Simulation summary

Task: estimate the r2SCAN+rVV10 result for HfZrWN3 (hafnium zirconium tungsten nitride) (P3m1).
Answer: calculated bandgap energy 0.00 eV

Q: What does rev-vdW-DF2 give for hydrogen chloride (I4mm) (P = 2 GPa)?
A: The volume per atom is 16.1 Å³ per atom.
Experiment gives HCl (Cmc21) at ambient pressure a volume of 19.77 Å³/atom (diffraction).

Q: What does GGA-PBE give for Sn2Cd2AsP3 (Pc)?
A: The volume per atom is 27.1 Å³ per atom.

Task: estimate the LDA+SOC result for MoSnTe4 (P-6m2).
Answer: calculated bandgap energy 0.00 eV

Task: estimate the GGA-PBE result for Na2ClI (R-3m).
Answer: volume per atom 28.8 Å³ per atom

Task: estimate the GGA-PBEsol result for WC-type chromium monocarbide (-1% (0001) biaxial strain).
Answer: strain perpendicular to the (0001) plane 0.486 %

Task: estimate the SCAN result for Bi2FeAlO6 (bismuth iron aluminum oxide) (R3) (+2.25% shear deformation between [1-100] and [0001]).
Answer: calculated bandgap energy 1.68 eV

Task: estimate the LDA result for Ba2ZrSnO6 (P4/mmm).
Answer: c33 333.0 GPa, c44 93.96 GPa, ν_VRH 0.238, longitudinal sound velocity vl (polycrystalline) 6.707 km/s, vt (polycrystal) 3.932 km/s and θD from elastic constants 537.1 K

Task: estimate the PET-OMat-S (machine-learned potential) result for Pt2Ti2GeSi (P-4m2) (+1.5% (001) biaxial strain).
Answer: strain-induced change in total energy 4.614 meV per atom and mean biaxial stress (tension positive) 2.825 GPa

Task: estimate the PET-MAD-S 1.6 (machine-learned potential) result for 4H-germanium (-1.5% (10-10) biaxial strain).
Answer: strain-induced change in total energy 3.922 meV per atom and mean biaxial stress (tension positive) -1.943 GPa

Q: What does HSEsol give for ZrMg2GeO6 (Pmm2)?
A: The calculated bandgap energy is 3.81 eV.

Task: estimate the HSE06@PBE result for Zn6SnSeTe6 (Cm).
Answer: calculated bandgap energy 0.64 eV

Task: estimate the AM05 result for the Y-Au compound YAu2 (I4/mmm).
Answer: D(E) averaged from about 0.2 eV below to about 0.2 eV above EF 0.355 states/eV per atom and average vF 6.629 10⁵ m/s

Task: estimate the PBE+U result for Gd2Ho2B2C3 (Pbam).
Answer: volume per atom 17.1 Å³ per atom

Task: estimate the GGA-PBEsol result for MoZrCaSrO6 (Pmmm).
Answer: formation energy -2.86 eV atom⁻¹

Q: What does PET-OMAD-S (machine-learned potential) give for TaNbWC3 (tantalum niobium tungsten carbide) (P3m1) (remark: without LO-TO splitting)?
A: The highest-frequency Γ mode without LO–TO splitting is 690 cm^-1.

Task: estimate the optB88-vdW result for HfPtS4 (hafnium platinum sulfide) (P2/m) (remark: doubtful: the k-points may have missed a band edge, or a crossing of bands).
Answer: electron effective mass 0.41 m_e

Q: What does GGA-PBEsol give for Sc2PbS4 (Pnma) (+2.4% biaxial strain in the (001) plane)?
A: The longest S bond length in the first coordination shell is 2.666 Å and the strain perpendicular to the (001) plane is -1.977 %.

Task: estimate the GGA-PBEsol result for Sn2SeTe (P4/mmm) (P = 1.5 GPa).
Answer: G_Hill 29.26 GPa, E_VRH 74.96 GPa, c11 96.32 GPa, c12 66.81 GPa, c13 8.29 GPa and c33 153.7 GPa

Task: estimate the GGA-PBEsol result for HfOTe (P-6m2) (with the lattice vectors of PtOTe) (remark: doubtful: a control may not isolate what it is meant to, or may not be quite as described).
Answer: D(E) averaged from about 0.2 eV below to about 0.2 eV above EF 0.063 states/eV per atom

Task: estimate the HSE06@PBE result for WMoO6 (tungsten molybdenum oxide) (Imma) (P = 4 GPa).
Answer: calculated bandgap energy 1.81 eV

Q: What does PET-OMAD-S (machine-learned potential) give for ReMoO6 (rhenium molybdenum oxide) (P4mm)?
A: The G_Hill is 110.0 GPa, the E_VRH is 283.4 GPa, the c11 is 371.9 GPa, the c12 is 239.0 GPa, the c13 is 100.4 GPa and the c33 is 396.8 GPa.

Task: estimate the RPBE result for PbSiCTe (R3m) (at 2 GPa).
Answer: volume per atom 26.7 Å³ per atom

Task: estimate the PBE+D3(BJ) result for CuC5N3H4S (P21) (+0.5% (001) biaxial strain).
Answer: electron effective mass 5.46 m_e